Computed values

formula  space group  case  method  remark  result  experiment
ordered Si0.5Ge0.5O2  #65  vanadium on the Si site, 1 in 4  DFT-HSE06  doubtful  computed maximum gap around the Fermi energy 3.075 eV  -
InAl3P3As  #25  neutral P-on-In antisite, 32-atom cell  DFT-HSE06  -  computed maximum gap around the Fermi energy 0.726 eV  -
AgVO3 (silver vanadium trioxide)  #15  -  DFT-PBEsol  doubtful: this method may have relaxed the cell to another structure than the given one  computed maximum gap around the Fermi energy 1.685 eV; computed HOMO-LUMO energy gap ΔEHL 1.685 eV  -
PbCd7S8  #38  -  mTASK  -  computed maximum gap around the Fermi energy 2.144 eV; computed HOMO-LUMO energy gap ΔEHL 2.144 eV  -
Ba2MgF6  P-3m1  O substituting for F, 1 in 18  GW (G0W0 from r2SCAN)  doubtful  computed maximum gap around the Fermi energy 5.276 eV  -
1T-titanium disulphide  #164  -  HSE06+D3(BJ)  -  computed maximum gap around the Fermi energy 0.466 eV; computed HOMO-LUMO energy gap ΔEHL 0.466 eV  optical gap 0.7 eV (C6 (CdI2 type), 298 K, near-stoichiometric, slightly Ti-rich)
ordered GaAs0.75Sb0.25  #25  neutral Ga vacancy (next to 4 As), 32-atom cell  DFT-HSE06  doubtful  computed maximum gap around the Fermi energy 0.770 eV; total spin magnetic moment of the cell 0.471 Bohr magnetons; maximum site-projected spin moment 0.041 Bohr magnetons  GaAs0.75Sb0.25 (alloy, F-43m): band gap 1.08 eV (film, 300 K, photoemission)
CsK2InCl6  #146  -  r2SCAN+D3(BJ)  -  computed maximum gap around the Fermi energy 4.463 eV; computed HOMO-LUMO energy gap ΔEHL 4.463 eV  -
CsTlIn2I4  #10  Ba on the Cs site, 1 in 4  DFT-r2SCAN  -  computed maximum gap around the Fermi energy 2.307 eV; computed HOMO-LUMO energy gap ΔEHL 0.000 eV  -
K3Ag3Sb2  #166  -  DFT-HSE06  -  computed maximum gap around the Fermi energy 1.795 eV; computed HOMO-LUMO energy gap ΔEHL 1.795 eV  -
AsP3  R3  -  DFT-PBEsol  -  computed maximum gap around the Fermi energy 0.543 eV; computed HOMO-LUMO energy gap ΔEHL 0.543 eV  -
BaTa6O16  #38  Ru on the Ta site (site 4 of 4), 8.33% Ru  DFT-HSE06  -  computed maximum gap around the Fermi energy 2.215 eV; computed HOMO-LUMO energy gap ΔEHL 2.215 eV; total spin magnetic moment of the cell 3 Bohr magnetons; maximum site-projected spin moment 1.703 Bohr magnetons  -
PbCdSnS3  #156  -  DFT-PBEsol  -  computed maximum gap around the Fermi energy 0.345 eV; computed HOMO-LUMO energy gap ΔEHL 0.345 eV  -
SmSeO3Cl  Pnma  -  DFT-HSE06  doubtful  computed maximum gap around the Fermi energy 3.852 eV  -
ilmenite zinc tin trioxide  -  Mn on the Sn site, 1 in 8  DFT-PBEsol  -  computed maximum gap around the Fermi energy 1.344 eV; computed HOMO-LUMO energy gap ΔEHL 1.344 eV  undoped ZnSnO3 (R-3): optical gap 3.7 eV (at an unstated temperature, by optical absorption)
BaSr11Ti2O16  #47  -  revTPSS  -  computed maximum gap around the Fermi energy 3.077 eV; computed HOMO-LUMO energy gap ΔEHL 3.077 eV  -
Sr2CuO2At  R-3m  Cd substituting for Cu, 1 in 4  DFT-HSE06  -  computed maximum gap around the Fermi energy 1.610 eV; computed HOMO-LUMO energy gap ΔEHL 0.476 eV; total spin magnetic moment of the cell 1 Bohr magnetons; maximum site-projected spin moment 0.174 Bohr magnetons  -
CuC2N3 (copper(I) dicyanamide)  #63  Pt on the Cu site, 1 in 6  r2SCAN+D3(BJ)  doubtful: the moment doesn't fit the electron count, so bands are partly filled on this k-mesh  computed maximum gap around the Fermi energy 1.408 eV; computed HOMO-LUMO energy gap ΔEHL 0.000 eV  -
wolframite InTaO4  P2/c  Co substituting for Ta, 1 in 4  DFT-PBEsol  doubtful  computed maximum gap around the Fermi energy 1.173 eV  -
CdZn5S2Se4  #1  -  DFT-r2SCAN  -  computed maximum gap around the Fermi energy 1.826 eV; computed HOMO-LUMO energy gap ΔEHL 1.826 eV  -
SrMg2H6  #162  -  r2SCAN+D4  -  computed maximum gap around the Fermi energy 3.380 eV; computed HOMO-LUMO energy gap ΔEHL 3.380 eV  -
PdSnSe4  -  Cu on the Pd site in a sheet, 1 in 6  DFT-HSE06  -  computed maximum gap around the Fermi energy 0.569 eV; computed HOMO-LUMO energy gap ΔEHL 0.569 eV; total spin magnetic moment of the cell 1 Bohr magnetons; maximum site-projected spin moment 0.167 Bohr magnetons  -
MgZn3S3Te  #156  neutral Te vacancy (next to 4 Zn), 48-atom cell  AK13  -  computed maximum gap around the Fermi energy 1.285 eV; computed HOMO-LUMO energy gap ΔEHL 1.285 eV  -
ordered InSe0.5S0.5  #156  neutral Se vacancy (site 1 of 3), 36-atom cell  r2SCAN+D4  -  computed maximum gap around the Fermi energy 0.884 eV; computed HOMO-LUMO energy gap ΔEHL 0.884 eV  -
La5AgS8  I-4  neutral Ag-on-La antisite (site 2 of 2), 28-atom cell  DFT-r2SCAN  -  computed maximum gap around the Fermi energy 1.519 eV; computed HOMO-LUMO energy gap ΔEHL 0.138 eV  -
CsMg2Zn2As3  #115  K on the Cs site, 1 in 4  DFT-HSE06  -  computed maximum gap around the Fermi energy 1.569 eV; computed HOMO-LUMO energy gap ΔEHL 1.569 eV  -
lanthanum stannate pyrochlore  -  -  DFT-HSE06  -  computed maximum gap around the Fermi energy 4.424 eV; computed HOMO-LUMO energy gap ΔEHL 4.424 eV  optical gap 3.93 eV (cubic, hydrothermal powder, 13 nm crystallites, from absorption edge, UV-vis diffuse reflectance)
In6AlP7  #160  -  r2SCAN+rVV10  -  computed maximum gap around the Fermi energy 1.231 eV; computed HOMO-LUMO energy gap ΔEHL 1.231 eV  -
Cd2SSe  P-4m2  neutral S-on-Se antisite, 32-atom cell  HSEsol  -  computed maximum gap around the Fermi energy 1.577 eV; computed HOMO-LUMO energy gap ΔEHL 1.577 eV  -
MgCd2SnO4  #38  neutral Mg-on-Cd antisite, 32-atom cell  DFT (LDA)  doubtful: a label or description may not fit the structure that was computed  computed maximum gap around the Fermi energy 0.768 eV  -
MgZn2SSe2  #8  Te on the Se site (site 3 of 4), 1 in 8  GW (G0W0 from r2SCAN)  -  computed maximum gap around the Fermi energy 2.930 eV; computed HOMO-LUMO energy gap ΔEHL 2.930 eV  -
SiSe2 (silicon(IV) selenide)  #14  Be on the Si site (site 2 of 2), 1 in 8  DFT-HSE06  -  computed maximum gap around the Fermi energy 2.331 eV; computed HOMO-LUMO energy gap ΔEHL 2.331 eV  undoped SiSe2 (phase not stated): band gap 2.4 eV